Rh2SnV (space group I4/mmm, No. 139) was studied in revPBE, where its E_form equals -0.40 eV/atom.
AlS8V4 (space group F-43m, No. 216) was studied in revPBE, where its E_form equals -0.93 eV/atom.
diaspore (AlO(OH)) (space group Pnma) was studied in MS2, where its E_form equals -2.37 eV/atom. Measurements on it find a formation enthalpy of -2.59 eV/atom (evaluated fit to measured solubilities and phase equilibria).
Within r2SCANh, double perovskite Ba2EuO6Sb is found to have an E_form of -2.75 eV/atom.
Within optB86b-vdW, kagome-staircase nickel orthovanadate is found to have an E_form of -1.74 eV/atom.
rocksalt praseodymium arsenide was studied in r2SCAN-L, where its E_form equals -1.68 eV/atom. In the lab, it shows a formation enthalpy of -73.4 kcal/mol (NaCl structure).
rocksalt vanadium nitride (space group Fm-3m, No. 225) was studied in rev-vdW-DF2, where its E_form equals -1.17 eV/atom. Measurements on VN (Fm-3m) find a formation enthalpy of -218 kJ/mol (face centred cubic).
Within optB86b-vdW, SeCl4 (space group C2/c) is found to have an E_form of -0.55 eV/atom. Measurements on it find a formation enthalpy of -192.9 kJ/mol (298 K).
cubic uranium nitride was studied in r2SCAN+rVV10, where its E_form equals -1.55 eV/atom. Experimentally, it has a formation enthalpy of -288.9 kJ/mol (give or take 0.061, by oxide melt solution calorimetry).
B2 AgMg was studied in MS2, where its E_form equals -0.23 eV/atom. As measured, AgMg (Pm-3m) has a formation enthalpy of -36.9 kJ/mol (273 K, tin solution calorimetry).
Within PBE+D3, O'3-NaNiO2 (space group C2/m) is found to have an E_form of -1.19 eV/atom.
Within vdW-DF-cx, MgO (magnesium oxide) is found to have an E_form of -2.84 eV/atom. When it is measured, the formation enthalpy is -601.6 kJ/mol, or -3.118 eV/atom.
NaBH4 (space group P42/nmc) was studied in rev-vdW-DF2, where its E_form equals -0.34 eV/atom. In experiments on NaBH4 (Fm-3m), the formation enthalpy is -191.84 kJ/mol, or -0.33138 eV/atom (single crystal, 298.15 K, solution calorimetry).
Within vdW-DF-cx, pyrite-type nickel diselenide is found to have an E_form of -0.29 eV/atom. Measurements on NiSe2 (Pa-3) find a formation enthalpy of -115.5 kJ/mol (298.15 K, direct reaction calorimetry).
C14 Laves phase Fe2Nb was studied in vdW-DF3-opt2, where its E_form equals -0.18 eV/atom. Experimentally, Fe2Nb (P63/mmc) has a formation enthalpy of -40.8 kJ/mol (C14 Laves (MgZn2 type), drop solution calorimetry).
In2S5Zn2 (space group R3m, No. 160) was studied in GGA-PBE, where its E_form equals -0.61 eV/atom.
Within MACE-MPA-0 (a learned potential that was trained on PBE), at its own relaxed structure and not DFT's, TiAl3-type Pd3Ta is found to have an E_form of -0.49 eV/atom. Experimentally, Pd3Ta (I4/mmm) has a formation enthalpy of -144.4 kJ/mol (direct synthesis calorimetry at 1473 K).
ceria (CeO2) (space group Fm-3m, No. 225) was studied in BEEF-vdW, with its ensemble's spread, where its E_form equals -3.41 eV/atom. As measured, it has a formation enthalpy of -258.8 kcal/mol, or -3.7409 eV/atom (cerianite).
Ca5(PO4)3F (space group P63/m) was studied in B3LYP, where its E_form equals -3.23 eV/atom. In experiments on Ca5(PO4)3F (P63/m), the formation enthalpy is -13744 kJ/mol for Ca10(PO4)6F2, or -3.3916 eV/atom (apatite, 298.15 K).
Within r²SCAN, In(OH)3 (space group R-3) is found to have an E_form of -1.38 eV/atom. Measurements on In(OH)3 (Im-3) find a formation enthalpy of -895 kJ/mol, or -1.33 eV/atom (298 K).
RhTi (space group P4/mmm, No. 123) was studied in revPBE, where its E_form equals -0.73 eV/atom. Experimentally, RhTi (phase not stated) has a formation enthalpy of -143 kJ/mol (calorimetry at 1400 K, high-temperature mixing calorimetry).
Within r2SCANh, CsLu7S11 (space group Cmce) is found to have an E_form of -2.35 eV/atom.
Within revPBE+D3, matlockite-type BaClF (space group P4/nmm) is found to have an E_form of -3.40 eV/atom.
Within rVV10, orthorhombic calcium silicon nitride is found to have an E_form of -1.30 eV/atom.
C15 HfZn2 (space group Fd-3m) was studied in r2SCAN+rVV10, corrected for spin-orbit coupling, where its E_form equals -0.29 eV/atom.
Within HSEsol, kieserite-type FeSO4·H2O is found to have an E_form of -1.49 eV/atom. When FeSO4·H2O (C2/c) is measured, the formation enthalpy is -1.432 eV/atom (298.15 K, compiled experimental value).
Within rev-vdW-DF2, AlB2-type HfB2 (space group P6/mmm) is found to have an E_form of -1.04 eV/atom. Experimentally, it has a formation enthalpy of -336.6 kJ/mol (hexagonal, 298 K).
Heusler Pd2TiSn (space group Fm-3m) was studied in RPBE, where its E_form equals -0.57 eV/atom.
α-iron tetraphosphide was studied in HSE, where its E_form equals -0.29 eV/atom.
hexagonal Mn5Si3 was studied in GGA-PBE, where its E_form equals -0.33 eV/atom. When Mn5Si3 (P63/mcm) is measured, the formation enthalpy is -230.1 kJ/mol, or -0.29813 eV/atom.
Within HSEsol, A-type Pr2O3 (space group P-3m1) is found to have an E_form of -3.45 eV/atom. In the lab, it shows a formation enthalpy of -1810 kJ/mol (powder, 298.15 K, assessed solution calorimetry).
Ru2Ge3 (space group P-4c2) was studied in SCAN, where its E_form equals -0.41 eV/atom.